Simulation summary

- ordered PbZr0.5Ti0.5O3 (I4mm), uniaxial strain ε = +0.5% along [001]: PET-MAD-S 1.6 (machine-learned potential) average volume per atom 13.6 Å3/atom
- cubic perovskite potassium manganese fluoride (Pm-3m): PET-OMat-S (machine-learned potential) average volume per atom 15.5 Å3/atom; vs observed: volume 14.65 Å³/atom (293 K, diffraction)
- CrMoC2 (R-3m), +1% biaxial strain in the (0001) plane: rSCAN average volume per atom 9.8 Å3/atom
- Pd3Pt3Si2 (Pmmm): DFT (PBEsol) average volume per atom 14.1 Å3/atom